Ba1 Cd1 Si1 Te4 [No. 125] / r2SCAN+rVV10 / calculated density: 4.98 g cm⁻³ / energy above the lowest-energy combination of other phases: 20 meV atom⁻¹ / cohesive energy: 3.43 eV atom⁻¹
NaTa3N4 [Pnnm], no spin / DFT (r2SCAN) / V/N: 10.6 Å³ per atom
Ba2HgTe2 (barium mercury telluride) [No. 129] / r2SCAN+rVV10 / calculated density: 6.15 g cm⁻³ / cohesive energy: 3.64 eV atom⁻¹
LiBiS2 [C2/c] / r2SCAN+rVV10 / shallow-donor binding energy in the hydrogenic effective-mass approximation: 0.5 meV / effective Bohr radius of a hydrogenic donor: 134.5 angstrom / static dielectric constant for point-charge screening: 120.0
Pd12ZnSb3 (palladium zinc antimonide) [No. 123] / DFT (r2SCAN) / V/N: 15.8 Å³ per atom
ScHfO2 (scandium hafnium oxide) [No. 164] / DFT (r2SCAN) / E_f: -2.99 eV atom⁻¹
PbTiSnO6 (lead titanium tin oxide) [No. 29] / r2SCAN+rVV10 / E_f: -2.11 eV atom⁻¹
Ba1 C1 N2 [No. 140], B_C / the study of a defect (r2SCAN, along one configuration coordinate) / room-temperature linewidth of the acceptor emission band: 0.49 eV / Huang-Rhys factor of the defect: 13.2
intermetallic Nd2MgCu2 [No. 127] / DFT (r2SCAN) / modulus of rigidity (G): 18 GPa / E-modulus: 48 GPa
As1 Bi3 O6 [No. 4] / DFT (r2SCAN) / E_f: -1.29 eV atom⁻¹
Be11 Ge1 Se12(10-10) surface [No. 162] / DFT (r2SCAN) (remark: perhaps lowered by a distortion) / surface energy per unit area: 0.05 J/m²
VOsIrZn [P4/nmm] / DFT (r2SCAN) / modulus of rigidity (G): 131 GPa / E-modulus: 339 GPa
Ta3Ru2P2 (tantalum ruthenium phosphide) [No. 123] / DFT (r2SCAN) / computed Eg: 0.00 eV
La4Be61Si6 [P3] / DFT (r2SCAN) / E_f: -0.07 eV atom⁻¹
NiIrSb3 [Pnma] / DFT-PBEsol / E_f: -0.14 eV atom⁻¹
Zr5C4N [I4/m] / DFT (r2SCAN) / calculated density: 6.68 g cm⁻³ / energy above the lowest-energy combination of other phases: -3 meV atom⁻¹ / cohesive energy: 7.60 eV atom⁻¹ / total density of states (TDOS) at EF: 0.16 per eV per atom
intermetallic CsTi9In2Bi5 [No. 38] / r2SCAN+rVV10 (remark: the magnetic order is undecided) / magnetic moment per atom: 0.28 μB/atom
Al2ZrTe4 (aluminum zirconium telluride) [No. 164] / r2SCAN+D4 / B0: 29 GPa
Al1 B7 Nb8 O32 [No. 121] / r2SCANh / E_f: -2.83 eV atom⁻¹
ordered Mg0.2Hg0.4Cd0.4Te [No. 119] / the study of doping limits (r2SCAN+rVV10, against HSE06's band edges) / n-type doping limit below the conduction band minimum: -0.11 eV / p-type doping limit relative to the valence band maximum: -0.05 eV
Nb9C3P5SBr [P3m1] / r2SCAN+D4 / calculated density: 6.56 g cm⁻³ / energy above the lowest-energy combination of other phases: 33 meV atom⁻¹ / total density of states (TDOS) at EF: 0.30 per eV per atom
InNbO4 (indium niobium oxide) [No. 13] / DFT (r2SCAN) / V/N: 12.1 Å³ per atom [experiment: volume 11.96 Å³/atom (diffraction)]
Sc2OsSi2 [Pbam] / DFT (r2SCAN) / modulus of rigidity (G): 93 GPa / E-modulus: 230 GPa
ordered K0.5Li0.5NbO2 [No. 164] / DFT (r2SCAN) / V/N: 11.1 Å³ per atom